At the r2SCAN+U level, LiNiF4 (I4_1md) shows a largest site-resolved magnetic moment of 0.98 μ_B, a spontaneous magnetization of 0.19 T and an E(lowest non-FM order) − E(FM) of 4 meV per magnetic atom.
According to r2SCAN+U, SrMn2O5 (Cmmm) has a largest site-resolved magnetic moment of 2.47 μ_B, a spontaneous magnetization of 0.00 T and an E(lowest non-FM order) − E(FM) of -36 meV per magnetic atom.
According to r²SCAN, MnCoGe2 (P2_1) has a largest site-resolved magnetic moment of 2.74 μ_B, a spontaneous magnetization of 0.00 T, a magnitude of the spin polarization at the Fermi level of 0.0 % and an E(lowest non-FM order) − E(FM) of -17 meV per magnetic atom.
According to r2SCAN+U, Cs2MgVF6 (Fm-3m) (remark: the magnetic order is undecided) has a largest site-resolved magnetic moment of 2.35 μ_B, a spontaneous magnetization of 0.23 T and an E(lowest non-FM order) − E(FM) of 0.0 meV per magnetic atom.
According to PBE, double perovskite LiLa2RuO6 has a largest site-resolved magnetic moment of 1.45 μ_B, a spontaneous magnetization of 0.00 T and an E(lowest non-FM order) − E(FM) of -27 meV per magnetic atom. When it is measured, the ordered moment is 2.2 μB (for Ru, give or take 0.2, by neutron diffraction).
At the r2SCAN+rVV10 level, Ta5NiGa3 (P6_3/mcm) shows a largest site-resolved magnetic moment of 0.29 μ_B, a spontaneous magnetization of 0.00 T, a magnitude of the spin polarization at the Fermi level of 0.0 % and an E(lowest non-FM order) − E(FM) of -3 meV per magnetic atom.
At the r2SCAN+U level, lithium iron(III) pyrophosphate (LiFeP2O7) (C2) shows a largest site-resolved magnetic moment of 4.05 μ_B, a spontaneous magnetization of 0.00 T and an E(lowest non-FM order) − E(FM) of -15 meV per magnetic atom. When LiFeP2O7 (P21) is measured, the ordered moment is 4.6 μB (for Fe, at 1.5 K).
According to r2SCAN+rVV10, BaRuO2N (Cmcm) has a largest site-resolved magnetic moment of 0.13 μ_B, a spontaneous magnetization of 0.04 T, a magnitude of the spin polarization at the Fermi level of 65 % and an E(lowest non-FM order) − E(FM) of 11 meV per magnetic atom.